Simulation summary

| Formula | Space group | Case | Theory | Remark | CBM depth below vacuum [eV] | lab value |
|---|---|---|---|---|---|---|
| B3 MgO(110) surface | - | 8.2 Å film | HSE06@PBE | - | 2.46 | MgO (rocksalt, Fm-3m): electron affinity 0.85 eV (300 K) |
| stishovite (SiO$_{2}$) | - | (001)-oriented surface, 8.1 Å film | PBE+D3(BJ) | - | 4.32 | SiO2 (amorphous): electron affinity 0.9 eV (300 K, approximate) |
| BaHgO$_{2}$(11$\bar{2}$0) surface | R$\bar{3}$m | 8.4 Å film | HSE06@PBE | - | 1.73 | - |
| GeSSe | P3m1 | two-dimensional crystal, 3 layers | r²SCAN+D3(BJ) | doubtful | 5.52 | - |
| cubic InP(110) surface | F$\bar{4}$3m | 12.5 Å film | PBE | - | 4.05 | electron affinity 4.38 eV (single crystal, (110) face, photoelectric threshold minus gap) |
| YSc2InN4 | I4/mmm | (100) surface, 11.6 Å film | PBEsol | - | 2.92 | - |
| Bi$_{2}$Sb$_{2}$S$_{3}$Te$_{3}$ | Cm | two-dimensional crystal, 1 layer | r²SCAN+rVV10 | doubtful | 4.61 | - |
| α-Ga$_{2}$O$_{3}$(0001) surface | R$\bar{3}$c | 6.7 Å film | PBE | - | 4.42 | Ga2O3 (C2/m): electron affinity 4 eV (approximate) |
| Bi$_{2}$Sb$_{4}$Se$_{3}$Te$_{6}$ | C2/m | two-dimensional crystal, 2 layers | PBEsol+D3(BJ) | - | 4.31 | - |
| CaF$_{2}$(010) surface | Pnma | 7.1 Å film | PBE | - | 1.27 | - |
| SnO$_{2}$ | - | (001)-oriented film, about 8 Å thick, with S for the outermost O | PBE | - | 5.71 | - |
| scrutinyite (PbO$_{2}$) | - | (100)-oriented surface, 5.1 Å film | PBE | - | 6.72 | - |
| WAlN$_{2}$(11$\bar{2}$0) surface | P3m1 | 5.9 Å film | PBEsol | - | 3.56 | - |
| HgZnSeTe(11$\bar{2}$0) surface | R3m | 6.4 Å film | LDA | - | 4.30 | - |
| 1T-PtSe$_{2}$ | - | two-dimensional crystal, 2 layers | LDA | - | 4.88 | - |
| TiSiO$_{4}$(100) surface | Pmn2$_{1}$ | 7.0 Å film | PBE | - | 4.42 | - |
| beta-Y2Si2O7 | C2/m | (110) surface, 5.4 Å film | PBE | - | 2.32 | - |
| Sn$_{4}$S$_{5}$Se$_{3}$ | Pm | two-dimensional crystal, 2 layers | HSE06 | doubtful | 4.98 | - |
| CsAg3S2 | C2/m | (100) surface, 7.3 Å film | r2SCAN | - | 2.88 | - |
| Na$_{4}$SSe(101) surface | P4/mmm | 15.3 Å film | r2SCAN | - | 1.35 | - |
| BeO(001) surface | P4$_{2}$/mnm | 4.0 Å film | RPBE+D3 | - | 0.87 | BeO (P63mc): electron affinity 1.5 eV |
| SnS2 | Fd-3m | (001) surface, 10.4 Å film | r2SCAN | - | 4.98 | SnS2 (2H polytype, hexagonal layered, P-3m1): electron affinity 4.16 eV (single crystal, (001) face, 300 K, IPES and XPS secondary electron cut-off) |
| Sn4S2TeSe | - | sheet | PBEsol | - | 3.61 | - |
| Y2O3 | - | (100) film, about 11 Å thick, with S for the outermost O | r2SCAN | - | 2.89 | - |
| AlN | - | (001)-oriented film, about 8 Å thick, with Ga for the outermost Al | rSCAN | - | 3.15 | - |
| In$_{5}$PAs$_{4}$(100) surface | I$\bar{4}$m2 | 4.3 Å film | PBE | - | 3.68 | - |
| Cu2O | Pn-3m | (111) surface, 12.5 Å film | vdW-DF-cx | - | 4.50 | Cu2O (cuprite, Pn-3m): electron affinity 3.1 eV (300 K, approximate value) |
| rock-salt NaCl | Fm-3m | (110) surface, 11.9 Å film | PBEsol | - | 1.91 | NaCl (Fm-3m): electron affinity 0.5 eV |
| InGaPAs(11$\bar{2}$0) surface | P3m1 | 8.3 Å film | PBE+D3 | - | 3.89 | - |
| MgWO$_{4}$(110) surface | I4$_{1}$/amd | 7.1 Å film | LDA | - | 3.84 | - |
| zinc-blende InSb(110) surface | F$\bar{4}$3m | 7.0 Å film | HSEsol | - | 4.22 | electron affinity 4.59 eV (single crystal, (110) face, photoelectric threshold minus gap) |
| Hf$_{2}$TiSnS$_{8}$ | - | two-dimensional crystal | PBE | - | 5.69 | - |